| Formula | Symmetry | System | experiment | Functional | Remark | Maximum zone-center phonon frequency (no LO-TO splitting) [1/cm] |
|---|---|---|---|---|---|---|
| PdGaF6 | P-1 | - | - | PET-MAD-S 1.6 (machine-learned potential) | without LO-TO splitting | 602 |
| MgNb2Pt4Zn | R-3m | - | - | PET-OMat-S (machine-learned potential) | without LO-TO splitting | 326 |
| Fe3SnSe2 | P6_3/mmc | - | - | LDA | without LO-TO splitting | 337 |
| GdLu5N6 | C2/m | - | - | PBEsol | without LO-TO splitting | 578 |
| RuFeNi4 | Pmmm | - | - | SevenNet-0 (machine-learned potential) | without LO-TO splitting | 251 |
| VNi5Cu2 | I4/mmm | - | - | MACE-MPA-0 (machine-learned potential) | without LO-TO splitting | 273 |
| NaCrSe2 | P-3m1 | - | - | PBEsol | without LO-TO splitting | 270 |
| FeRh2Al3 | P4/mmm | - | - | MACE-MPA-0 (machine-learned potential) | without LO-TO splitting | 351 |
| PtGe4S2Te3 | Cm | - | - | SevenNet-l3i5 (machine-learned potential) | without LO-TO splitting | 308 |
| BeZnSn2As4 | I-42m | - | - | MACE-MPA-0 (machine-learned potential) | without LO-TO splitting | 485 |
| Sc2Ti3N4 | P-3m1 | - | - | SevenNet-0 (machine-learned potential) | without LO-TO splitting | 571 |
| Au2Cu3NiIn2 | Amm2 | - | - | PBEsol | without LO-TO splitting | 204 |
| Hf2SiGeO8 | Cmmm | - | - | MACE-MPA-0 (machine-learned potential) | without LO-TO splitting | 802 |
| Rh3Co2 | Cmmm | - | - | PBEsol | without LO-TO splitting | 331 |
| C26H8I2F14N2O4 | P-1 | - | - | SevenNet-l3i5+D3(BJ) (machine-learned potential) | without LO-TO splitting | 3176 |
| C14H24N2NiO15P4 | C2/c | at 2 GPa | - | r2SCAN+rVV10 | without LO-TO splitting | 3368 |
| Zr4HfWN6 | C2/m | - | - | PBEsol | without LO-TO splitting | 766 |
| MgZn5S6 | C222 | - | - | PET-MAD-S 1.6 (machine-learned potential) | without LO-TO splitting | 378 |
| K5H4Br | R-3m | - | - | PET-MAD-S 1.6 (machine-learned potential) | without LO-TO splitting | 727 |
| BaTaAs2 | P63/mmc | - | - | SevenNet-l3i5 (machine-learned potential) | without LO-TO splitting | 195 |
| Sr4AuZn3 | Pmm2 | - | - | PET-MAD-S 1.6 (machine-learned potential) | without LO-TO splitting | 158 |
| Ga3Al2N2Sb3 | I-4m2 | - | - | MACE-MPA-0 (machine-learned potential) | doubtful: it relaxed to a cell whose proportions differ from the given one's by over 8%; without LO-TO splitting | 498 |
| galena (lead sulfide) | Fm-3m | +0.5% biaxial strain in the (110) plane | unstrained PbS (Fm-3m): highest zone-centre phonon 65.04 cm⁻¹ (300 K, zone-centre TO phonon) | AM05 | without LO-TO splitting | 84 |
| Ag2Zn2AlGaTe6 | P1 | - | - | PET-OMAD-S+D3(BJ) (machine-learned potential) | without LO-TO splitting | 338 |